Crystal & Symmetry & System & Method & Remark & Result & experiment \\
\hline
orthorhombic Ru3NiRh2Al6 & Cmmm & - & LDA & doubtful: it includes the strain energy of another functional's geometry & ΔHf -0.81 eV atom⁻¹ & - \\
orthorhombic Na4LuCrO5 & Cmcm & - & PBE+U & - & ΔHf -2.17 eV atom⁻¹ & - \\
monoclinic Cs2FeGaS4 & C2 & +3% (001) biaxial strain & WC & doubtful & CBM effective mass 3.85 mₑ & - \\
monoclinic Ir4GeSi3 & Pm & - & PBE & - & average nearest-neighbor distance at the 10-coordinate Ir site 2.690 angstrom & - \\
tetragonal Hg2ZnTe3 & I-4m2 & - & PBEsol & - & calculated Eg 0.00 eV & - \\
MoTe2 & - & sheet & r2SCAN+rVV10 & - & CBM depth below vacuum 3.91 eV & - \\
hexagonal SrGa2 & P6/mmm & - & LDA & - & ΔHf -0.60 eV atom⁻¹ & - \\
ZrVO4 & Pnna & - & PBE+U & - & lattice parameter a 5.065 angstrom; cell length b 9.821 angstrom; lattice constant c 5.180 angstrom & - \\
Na2OsO4 & P-62m & -3.6% biaxial strain in the (0001) plane, other dimensions held & PBE & doubtful & strain energy 15.39 meV per atom & - \\
orthorhombic Ti2CSi & Pmm2 & +2.4% (001) biaxial strain & MACE-MPA-0 (machine-learned potential) & - & strain energy 9.555 meV per atom; average in-plane normal stress (+ tensile, − compressive) 4.600 GPa & - \\
monoclinic WMo5 & P2/m & uniaxially strained by -1.5% along [100], zero transverse strain & PBE & - & mean density of states in a window of roughly ±0.2 eV centred on EF 0.585 states/eV per atom & - \\
MoRuN & I-4m2 & at 4 GPa & PBE & - & average volume per atom 11.7 Å3/atom & - \\
orthorhombic BaSrZr2O6 & Imm2 & - & PBE+U & doubtful & directional harmonic mean hole mass ⟨1/mh*⟩⁻¹ 2.401 mₑ & - \\
NbMo3S4Se4 & P3m1 & +4.5% biaxial strain in the (0001) plane & LDA & - & mean density of states in a window of roughly ±0.4 eV centred on EF 0.251 states/eV per atom & - \\
monoclinic WMoS2Se2 & Pm & (001) in-plane biaxial strain of +2%, no out-of-plane cell relaxation & PBE+D3(BJ) & - & mean nearest-neighbour distance 2.460 angstrom; d_min(S–first shell) 2.418 angstrom; maximum first-shell S–neighbour separation r_max 2.423 angstrom & - \\
Li4AgF5 & C2/m & +1.5% biaxial strain in the (001) plane & PBEsol & doubtful & directional harmonic mean hole mass ⟨1/mh*⟩⁻¹ 7.569 mₑ & - \\
beta′-NbRu & - & - & WC & - & average volume per atom 15.6 Å3/atom & volume 15.21 Å³/atom (diffraction) \\
tetragonal NaCuS & P4/nmm & - & r2SCAN & - & average volume per atom 16.7 Å3/atom & - \\
tetragonal Ni2CoPd & P4/mmm & - & PET-OMat-S (machine-learned potential) & - & B0 189 GPa & - \\
inverse spinel Fe3O4 & - & - & HSE06 & - & highest spin magnetic moment among all atomic sites 4.004 μ_B & ordered moment 3.7 μB (powder, for Fe, 298 K, B (octahedral) site, room temperature uncertain) \\
orthorhombic Pt2GeSi & Pmc21 & -2% (001) biaxial strain & PBEsol & - & lattice parameter a 3.580 angstrom; cell length b 5.902 angstrom; lattice constant c 5.797 angstrom; calculated density 13.31 g/cm^3; mean nearest-neighbour distance 2.440 angstrom; d_min(Ge–first shell) 2.481 angstrom & - \\
InCrBr3 & P21/c & - & PET-OMat-S (machine-learned potential) & - & ΔHf -0.79 eV atom⁻¹ & - \\
μ-Nb7Co6 & - & +2% (0001) biaxial strain & PBE & - & average volume per atom 14.6 Å3/atom & - \\
trigonal ZrSiC2 & P3m1 & - & PBE & without LO-TO splitting & highest-frequency Γ mode without LO–TO splitting 828 cm-1 & - \\